Simulation summary

| formula | space group | case | functional | remark | result | experimental value |
|---|---|---|---|---|---|---|
| Si9 Sn1 | R3m | - | GFN1-xTB (tight binding) | - | atomic volume 22.8 Å3/atom | - |
| HgCoF5 | P21/c | - | r²SCAN | - | net spin moment 0.00 Bohr magnetons per atom | - |
| BiMnO₃ (bismuth manganite) | Pm3̄m | - | SevenNet-l3i5 (machine-learned potential) | doubtful: it includes the strain energy of another functional's geometry | ΔE (vs. R3m phase) 139.7 meV/atom | - |
| Al2GaBNSb3 | Amm2 | - | SevenNet-0 (machine-learned potential) | - | minimum optical phonon frequency ω_min at the Γ point (imaginary modes negative) 56.91 cm⁻¹ | - |
| Se1 Te1 Zn2 | P6̄m2 | - | PBE | - | atomic volume 21.9 Å3/atom | - |
| Cu1 I4 Na3 | R3̄m | - | HSEsol | - | theoretical band gap 3.23 eV | - |
| Ge1 Si2 Ti2 Zr1 | Cmmm | at 5 GPa | PBE | - | longest Zr bond length in the first coordination shell 3.000 Å; ΔV/V0 -4.238 % | - |
| Hf1 N4 Zr3 | Cmmm | +2.25% shear strain between [100] and [001] | PET-OMat-S (machine-learned potential) | - | strain-induced change in total energy 3.604 meV/atom; σ_shear 4.263 GPa | - |
| cubic perovskite cesium calcium chloride | Pm3̄m | +3% biaxial strain in the (110) plane | PBE | - | theoretical min. direct gap 5.303 eV | - |
| half-Heusler LuNiSb | - | +3.6% biaxial strain in the (111) plane | MACE-MPA-0 (machine-learned potential) | - | atomic volume 21.3 Å3/atom | unstrained LuNiSb (F-43m): volume 20.04 Å³/atom (diffraction) |
| wurtzite cadmium sulphide | - | -0.8% biaxial strain in the (0001) plane | PBE | - | lattice parameter along the a axis 4.166 Å; cell length c 6.883 Å; volumetric mass density 4.636 g cm⁻³; average nearest-neighbour interatomic distance 2.559 Å; shortest Cd–neighbor distance in the first coordination shell 2.559 Å; longest Cd bond length in the first coordination shell 2.569 Å | unstrained CdS (greenockite, hexagonal, P63mc): density 4.82 g/cm³; unstrained CdS (hexagonal, P63mc): a = 4.135, c = 6.749 Å |
| As6 Nb5 | P6₃/mcm | - | LAK | - | theoretical band gap 0.00 eV | - |
| Ge1 Hf1 Nb3 Si3 | Pm | +0.5% uniaxial strain along [010] | PBE | - | atomic volume 16.3 Å3/atom | - |
| Ge2 O6 Ti1 Zr1 | I4mm | - | PBE | doubtful: it includes the strain energy of another functional's geometry | ΔEf -2.20 eV per atom | - |
| Bi2 Ca1 Mg2 | P3̄m1 | -1% uniaxial strain along [1-100] | GW (G₀W₀@PBEsol) | - | theoretical band gap 1.09 eV | - |
| LiCuCl2 | R-3m | at 3 GPa | r2SCAN+D3(BJ) | - | atomic volume 15.4 Å3/atom | - |
| cubic potassium bismuthide | - | +2% uniaxial strain along [110], other dimensions held | PBEsol | without LO-TO splitting | top zone-centre optical mode 111 cm⁻¹ | - |
| LaCuOSe | P4/nmm | - | BLYP | - | atomic volume 19.6 Å3/atom | volume 18.19 Å³/atom (diffraction) |
| Al2 As5 In3 | Cm | - | LDA | doubtful: the gap is so narrow that the bands may be inverted | conduction-band effective mass 0.03 m₀ | - |
| La2 O6 Sn1 Ti1 | R3̄ | on the lattice of ZnLa2TiO6 | PBE | - | theoretical min. direct gap 0.183 eV | - |
| Co1 Pd2 Ru1 Si8 | P2/m | - | revPBE | - | theoretical band gap 0.00 eV | - |
| BaMnPbBi | Imm2 | - | MACE-MPA-0 (machine-learned potential) | - | ΔEf -0.20 eV per atom | - |
| Pb3 S2 Se1 | P3̄m1 | -0.75% uniaxial strain along [0001] | PBEsol | without LO-TO splitting | top zone-centre optical mode 228 cm⁻¹ | - |
| Bi1 Na6 Sb1 | P6̄m2 | - | PBEsol | - | Voigt–Reuss–Hill shear modulus 11.97 GPa; aggregate Young's modulus Y (VRH) 29.74 GPa; elastic stiffness constant C11 41.09 GPa; elastic stiffness constant C12 14.96 GPa; elastic stiffness constant C13 4.10 GPa; elastic stiffness constant C33 45.25 GPa | - |
| IrO₂ (iridium dioxide) | P4₂/mnm | - | revPBE | - | atomic volume 11.0 Å3/atom | volume 10.68 Å³/atom (diffraction) |
| tetrataenite (NiFe) | - | -0.75% uniaxial strain along [001] | PBE | - | atomic volume 11.3 Å3/atom | unstrained NiFe (P4/mmm): volume 11.49 Å³/atom (diffraction) |
| As1 Ba2 La1 O6 | Fm3̄m | - | PBEsol | doubtful | directional harmonic mean hole mass ⟨1/mh*⟩⁻¹ 1.564 m₀ | - |
| Al1 In1 N2 | Pna2₁ | - | PET-OMAD-S+D3(BJ) (machine-learned potential) | - | ΔE (vs. P6̄m2 phase) -336.8 meV/atom | - |
| Nb1 S4 W1 | P6̄m2 | - | rev-vdW-DF2 | - | atomic volume 18.6 Å3/atom | - |
| Al1 As3 Ga1 In1 | Cm | - | PBE+D3 | without LO-TO splitting | top zone-centre optical mode 346 cm⁻¹ | - |
| WTe₂ (tungsten telluride) | - | two-dimensional crystal, +0.5% biaxial strain in its plane | PBEsol | - | strain-induced change in total energy 0.511 meV/atom; avg. in-plane σ2D (tension > 0) 0.554 N/m | - |
| Al1 B1 N1 P1 | P3m1 | -2% biaxial strain in the (0001) plane | PET-OMat-S (machine-learned potential) | - | atomic volume 11.2 Å3/atom | - |